{"compound": "BaPbTi2O6", "space_group": "P4mm", "system": "2 + 2 superlattice", "method": "r2SCAN meta-GGA", "median optical excitation energy [eV]": 6.326}
{"compound": "Ti3Pb", "space_group": "Pm-3n", "method": "DFT-LDA", "electronic DOS in a window of about ±0.4 eV centered on the Fermi energy [states/eV per atom]": 1.572, "maximum local spin moment [μB]": 0.000}
{"compound": "MgZnO2", "space_group": "P3m1", "system": "2 + 2 superlattice", "method": "r2SCAN meta-GGA", "mean atomic volume [A^3/atom]": 11.8}
{"compound": "YSiGe", "space_group": "P6/mmm", "system": "1 + 1 superlattice", "method": "r2SCAN+D3(BJ)+SOC", "mean atomic volume [A^3/atom]": 20.0}
{"compound": "2H-copper(I) gallium oxide", "measured": "CuGaO2 (R-3m): density 6.034 g/cm³ (X-ray)", "method": "HSE06 hybrid DFT", "theoretical density [g/cm^3]": 6.247, "mean nearest-neighbour (NN) spacing [Å]": 1.888, "lattice parameter a [Å]": 2.980, "c-axis length [Å]": 11.42, "average nearest-neighbor distance around Ga (CN = 6) [Å]": 1.991}
{"compound": "Ti2CuZn3", "space_group": "R-3m", "method": "HSE06 hybrid DFT", "magnetic moment per atom [μ_B/atom]": 0.50}
{"compound": "MgAl2Se2S2", "space_group": "C2", "system": "1 + 1 superlattice", "method": "HSE06 hybrid DFT", "average nearest-neighbor distance around Se (CN = 3) [Å]": 2.452, "average nearest-neighbor distance around S (CN = 3) [Å]": 2.333}
{"compound": "hexagonal close-packed aluminium", "measured": "Al (Fm-3m): volume 16.41 Å³/atom (diffraction)", "method": "HISS", "mean atomic volume [A^3/atom]": 16.2}
{"compound": "alpha-Ti", "space_group": "P63/mmc", "method": "vdW-DF-C09", "electronic DOS in a window of about ±0.4 eV centered on the Fermi energy [states/eV per atom]": 1.268}
{"compound": "Cu2As2SeS", "space_group": "Pmc21", "system": "1 + 1 superlattice", "method": "r2SCAN meta-GGA", "theoretical density [g/cm^3]": 5.286, "mean nearest-neighbour (NN) spacing [Å]": 2.310, "lattice parameter a [Å]": 3.846, "b-axis length [Å]": 5.498, "c-axis length [Å]": 11.53, "average nearest-neighbor distance around S (CN = 4) [Å]": 2.273}
{"compound": "Sr2AlInBi4", "space_group": "Pmma", "system": "2 + 2 superlattice", "method": "PET-MAD-S 1.6 (machine-learned potential)", "mean atomic volume [A^3/atom]": 30.5}
{"compound": "Pt4Ag2InGa", "space_group": "P4/mmm", "system": "1 + 1 superlattice", "method": "r2SCAN meta-GGA", "mean atomic volume [A^3/atom]": 16.1}
{"compound": "CaFe2Ni3", "space_group": "P6/mmm", "method": "SevenNet-0 (machine-learned potential)", "formation energy per atom [eV atom⁻¹]": -0.01}
{"compound": "Cs2MoI3Br3", "space_group": "P-3m1", "system": "2 + 2 superlattice", "method": "MS-PBEl", "electronic DOS in a window of about ±0.4 eV centered on the Fermi energy [states/eV per atom]": 0.444, "DOS spin polarization near EF [%]": 79.15, "maximum local spin moment [μB]": 1.847}
{"compound": "Ti2Ni2SiGe", "space_group": "P2_1/m", "system": "2 + 2 superlattice", "method": "r2SCAN meta-GGA", "formation energy per atom [eV atom⁻¹]": -0.79}
{"compound": "ScAlTe3", "space_group": "Pmm2", "system": "2 + 2 superlattice", "method": "HSE06 hybrid DFT", "average nearest-neighbor distance around Sc (CN = 4) [Å]": 2.796}
{"compound": "In2Ga2AsPSb2", "space_group": "P2", "system": "1 + 1 superlattice", "method": "PBEsol+D3", "remark": "doubtful: it includes the strain energy of another functional's geometry", "formation energy per atom [eV atom⁻¹]": -0.13}
{"compound": "GeSe2 (germanium(IV) selenide)", "space_group": "P4_2/nmc", "measured": "GeSe2 (phase not stated): formation enthalpy -93.2 kJ/mol (single crystal, 298.15 K, mean of two discrepant calorimetric methods, uncertainty 12 kJ/mol, fluorine combustion)", "method": "r2SCAN+D3(BJ)", "formation energy per atom [eV atom⁻¹]": -0.27}
{"compound": "TaMoC2", "space_group": "P-6m2", "system": "1 + 1 superlattice", "method": "r2SCAN meta-GGA", "theoretical density [g/cm^3]": 11.43, "mean nearest-neighbour (NN) spacing [Å]": 2.215, "lattice parameter a [Å]": 2.976, "c-axis length [Å]": 5.700, "average nearest-neighbor distance around Mo (CN = 6) [Å]": 2.197, "average nearest-neighbor distance around Ta (CN = 6) [Å]": 2.269}
{"compound": "InGaSe2", "system": "atomically thin sheet", "method": "r2SCAN+D3(BJ)", "lattice parameter a [Å]": 3.876, "mean nearest-neighbour (NN) spacing [Å]": 2.556, "thickness d from the bottommost to the topmost atom [Å]": 5.074}
{"compound": "Ta2NiRh", "space_group": "Pmm2", "system": "3 + 3 superlattice", "method": "DFT (PBEsol)", "theoretical electronic band gap [eV]": 0.00}
{"compound": "MnCoN2", "space_group": "P-4m2", "system": "2 + 2 superlattice", "method": "DFT-LDA", "electronic DOS in a window of about ±0.4 eV centered on the Fermi energy [states/eV per atom]": 0.782}
{"compound": "B2 VRu", "method": "vdW-DF-cx", "remark": "doubtful: it includes the strain energy of another functional's geometry", "formation energy per atom [eV atom⁻¹]": -0.23}
{"compound": "SrPd2GaSi", "space_group": "P4/nmm", "method": "WC", "theoretical electronic band gap [eV]": 0.00}
{"compound": "TaWRu4In2", "space_group": "P-3m1", "system": "3 + 3 superlattice", "method": "r2SCAN meta-GGA", "electronic DOS in a window of about ±0.4 eV centered on the Fermi energy [states/eV per atom]": 0.778}
{"compound": "YLuTa2N4", "space_group": "P-3m1", "system": "1 + 1 superlattice", "method": "r2SCAN meta-GGA", "theoretical density [g/cm^3]": 11.94, "mean nearest-neighbour (NN) spacing [Å]": 2.260, "lattice parameter a [Å]": 3.156, "c-axis length [Å]": 10.99, "average nearest-neighbor distance around Lu (CN = 6) [Å]": 2.300, "average nearest-neighbor distance around Y (CN = 6) [Å]": 2.347}
{"compound": "ZrTiCl4Br4", "space_group": "P2", "system": "1 + 1 superlattice", "method": "HSE06+D3", "theoretical electronic band gap [eV]": 3.21}
{"compound": "Cs5KSbAs", "space_group": "P3m1", "system": "2 + 2 superlattice", "method": "DFT (PBEsol)", "electronic DOS in a window of about ±0.4 eV centered on the Fermi energy [states/eV per atom]": 0.504}
{"compound": "TiCuAu", "space_group": "P6/mmm", "system": "1 + 1 superlattice", "method": "DFT (PBEsol)", "electronic DOS in a window of about ±0.4 eV centered on the Fermi energy [states/eV per atom]": 0.724}
{"compound": "Pb2Bi2S5", "system": "sheet, two layers, parallel, S over a deeper S", "method": "HSE06 hybrid DFT", "ionization potential [eV]": 6.52}
{"compound": "RhPt2AlGa", "space_group": "Cmmm", "system": "1 + 1 superlattice", "method": "PET-OMat-S (machine-learned potential)", "mean atomic volume [A^3/atom]": 15.0}
{"compound": "PrFeGe2", "space_group": "Cmcm", "method": "r2SCAN meta-GGA", "magnetic moment per atom [μ_B/atom]": 1.28}